Calculated properties

r²SCAN run on hexagonal lanthanum oxide finished: density = 6.58 g/cm³, energy above competing phases = -446 meV/atom, cohesive energy = 6.96 eV/atom; vs experiment: density 6.51 g/cm³ (theoretical full density), cohesive energy 7.0141 eV per atom (0 K)
r²SCAN+U+rVV10 run on monoclinic Ni2CrCl6 (C2/m, #12) finished: exfoliation energy = 13.7 meV/Å²
r²SCAN run on Mg5InGa6Al3Te20 (C2) finished: volume = 33 Å³/atom
r²SCAN run on monoclinic Ag3PbZn2O6 (C2/m, #12) finished: density = 7.75 g/cm³, energy above competing phases = 35 meV/atom, cohesive energy = 3.43 eV/atom, states at Fermi level = 0.50 per eV per atom
an estimate of Ce³⁺'s light (r²SCAN+U ΔSCF and a learned potential's force constants, scaled to measurement) run on orthorhombic calcium silicon nitride (P212121, #19) finished: estimated energy of Ce³⁺'s 5d-4f emission = 2.52 eV
r²SCAN run on orthorhombic Mg6Pd (Cmcm, #63) finished: density = 2.91 g/cm³, energy above competing phases = 6 meV/atom, cohesive energy = 2.30 eV/atom, states at Fermi level = 0.35 per eV per atom
HSE run on KLa4P3Te2 (R-3m) finished: calculated least direct gap = 1.05 eV, calculated band gap with spin-orbit coupling = 0.38 eV, density = 4.95 g/cm³, energy above competing phases = 36 meV/atom
r²SCAN+rVV10 run on VO2F (P2/c) finished: volume = 15 Å³/atom